{"compound": "Ti5Mo3", "space_group": "C2/m", "system": "wavelength: 633, thickness: 10", "method": "r2SCAN+rVV10, from the optical spectrum", "plasma energy of the free electrons [eV]": 3.58}
{"compound": "Bi₃InS₆", "space_group": "P2₁/m, #11", "system": "treated as non-magnetic", "method": "r2SCAN+rVV10", "volume [Å³/atom]": 25.4}
{"compound": "AgAl₅S₈", "space_group": "F-43m, #216", "system": "(311) slab", "method": "r2SCAN+rVV10", "surface energy [J/m2]": 0.67}
{"compound": "Li4Mg", "space_group": "R-3m", "method": "r²SCAN", "phonon-limited resistivity at 300 K [μΩ cm]": 9.3}
{"compound": "HfSe₃", "space_group": "P2₁/m, #11", "method": "HSE06+D3", "energy of formation [eV/atom]": -1.21}
{"compound": "gamma-Ca₂GeO₄", "observed": "Ca2GeO4 (cunyite, Pnma): thermal conductivity = 3 W/(m K) (298 K, Cr4+-doped laser crystal)", "method": "r²SCAN", "lattice thermal conductivity along a at 300 K by the Boltzmann equation in r2SCAN [W/(m K)]": 5.14, "lattice thermal conductivity along b at 300 K by the Boltzmann equation in r2SCAN [W/(m K)]": 7.97, "lattice thermal conductivity along c at 300 K by the Boltzmann equation in r2SCAN [W/(m K)]": 8.07, "free path beyond which half of the heat is carried at 300 K by the Boltzmann equation in r2SCAN [nm]": 48.4, "mean lattice thermal conductivity with one isotope of each element at 300 K by the Boltzmann equation in r2SCAN [W/(m K)]": 7.18, "share of the heat-carrying phonons' scattering that is by four-phonon collisions at 300 K by the Boltzmann equation in r2SCAN [%]": 3.0}
{"compound": "CaO₆V₂", "space_group": "C2/m, #12", "observed": "highest zone-centre phonon = 958 cm⁻¹ (powder, Raman spectroscopy)", "method": "r²SCAN", "highest vibration at Γ, without the longitudinal shift [cm⁻¹]": 1001, "strongest Raman line between 120 and 400 cm⁻¹ [cm⁻¹]": 162, "scattering efficiency of the strongest Raman line between 120 and 400 cm⁻¹ [10⁻⁹ per cm and steradian]": 535.7, "share of the strongest Raman line between 120 and 400 cm⁻¹ in the spectrum's area [%]": 23, "scattering efficiency of all the Raman lines between 120 and 400 cm⁻¹, longitudinal ones aside [10⁻⁹ per cm and steradian]": 1259.8}
{"compound": "CaMg2Ga2N4", "space_group": "Cm", "method": "r2SCANh", "electronic permittivity": 5.14, "lowest optical vibration at Γ [cm⁻¹]": 114, "highest vibration at Γ, with the longitudinal shift [cm⁻¹]": 775}
{"compound": "Tl₂AlF₅·H₂O", "space_group": "Cmcm, #63", "system": "treated as non-magnetic", "method": "r2SCAN+rVV10", "density [g/cm³]": 6.21, "cohesive energy [eV/atom]": 4.29}
{"compound": "C₅ScTa₅", "space_group": "C2/m, #12", "method": "r²SCAN", "energy of formation [eV/atom]": -0.75}
{"compound": "HfTe₃", "space_group": "P2₁/m, #11", "method": "optB86b-vdW", "volume [Å³/atom]": 28.7}
{"compound": "BaLa₂O₂", "space_group": "I4/mmm, #139", "system": "gap: HSE06, wavelength: 365, period: 100, width: 30, height: 150", "method": "PBEsol, with independent particles", "film's refractive index n at 365 nm": 1.35, "film's extinction coefficient k at 365 nm": 0.64}
{"compound": "Sc3S4", "space_group": "I4/mmm", "method": "r²SCAN", "phonon-limited resistivity at 300 K along the best direction in r2SCAN [μΩ cm]": 23.85, "ratio of the highest to the lowest resistivity by direction in r2SCAN": 1.26, "phonon-limited resistivity at 77 K by Ziman's formula in r2SCAN [μΩ cm]": 2.23, "rise of the phonon-limited resistivity with temperature at 300 K in r2SCAN [% per K]": 0.401, "Drude lifetime of the electrons at 300 K in r2SCAN [fs]": 14.5, "plasma energy in r2SCAN [eV]": 3.62}
{"compound": "AlGa₂InO₆", "space_group": "P-1, #2", "system": "temperature: 300", "method": "r²SCAN", "lattice thermal conductivity in its best direction at 300 K by the Boltzmann equation in r2SCAN [W/(m K)]": 16.21, "mean lattice thermal conductivity with one isotope of each element at 300 K by the Boltzmann equation in r2SCAN [W/(m K)]": 12.79, "share of the heat-carrying phonons' scattering that is by four-phonon collisions at 300 K by the Boltzmann equation in r2SCAN [%]": 3.0, "free path beyond which half of the heat is carried at 300 K by the Boltzmann equation in r2SCAN [nm]": 101.9, "lattice thermal conductivity along a at 300 K by the Boltzmann equation in r2SCAN [W/(m K)]": 16.14, "lattice thermal conductivity along b at 300 K by the Boltzmann equation in r2SCAN [W/(m K)]": 11.07}
{"compound": "Ge₄Mo₃Y₂", "space_group": "Pnma, #62", "method": "r²SCAN", "net moment [μB/atom]": 0.00}
{"compound": "Ga₁₀O₁₆Zn", "space_group": "R3m, #160", "method": "HSE", "calculated band gap with spin-orbit coupling [eV]": 4.04}
{"compound": "CuInMgTe₃", "space_group": "Cm, #8", "method": "r²SCAN", "density [g/cm³]": 5.14, "energy above competing phases [meV/atom]": 25, "cohesive energy [eV/atom]": 3.04}
{"compound": "Ho4MgS7", "space_group": "Cm", "system": "(101) surface", "method": "r2SCAN+rVV10", "surface energy [J/m2]": 0.76}
{"compound": "HgAl2Te4", "space_group": "I-4", "method": "DD-r2SCANH with spin-orbit coupling", "calculated band gap [eV]": 1.84}
{"compound": "ErKTe₂", "space_group": "R-3m, #166", "method": "HSE", "remark": "4f levels left out", "calculated least direct gap [eV]": 3.08}
{"compound": "pyrochlore Nd₂O₇Pt₂", "method": "r²SCAN", "lattice thermal conductivity in its best direction at 300 K by the Boltzmann equation in r2SCAN [W/(m K)]": 14.77}
{"compound": "CdMg₂O₃", "space_group": "Immm, #71", "method": "HSE", "net moment [μB/atom]": 0.00}
{"compound": "C₃Mg₂", "space_group": "C2/m, #12", "method": "a model fitted to full electron-phonon transport (PBEsol, on bands fitted to HSE06's)", "best power factor with holes, as a mean over directions, by a model fitted to full matrix elements [μW/(cm K²)]": 7.6}
{"compound": "chalcopyrite As₂MgSn", "space_group": "I-42d, #122", "method": "AMSET without the carriers' screening of phonons (r2SCAN's bands fitted to HSE06's, with spin-orbit coupling)", "mobility of electrons at 600 K by AMSET [cm²/(V s)]": 598, "Seebeck coefficient with 10¹⁹ electrons per cm³ at 600 K by AMSET [μV/K]": -129, "mobility of electrons at 600 K by AMSET along the second-best axis [cm²/(V s)]": 573, "rate at which polar phonons scatter electrons in the pure crystal at 600 K [per ps]": 23.3, "share of polar phonons in the pure crystal's scattering of electrons at 600 K [%]": 95, "ratio of the best axis's peak power factor with electrons at 600 K by AMSET to the worst axis's at that doping": 1.1}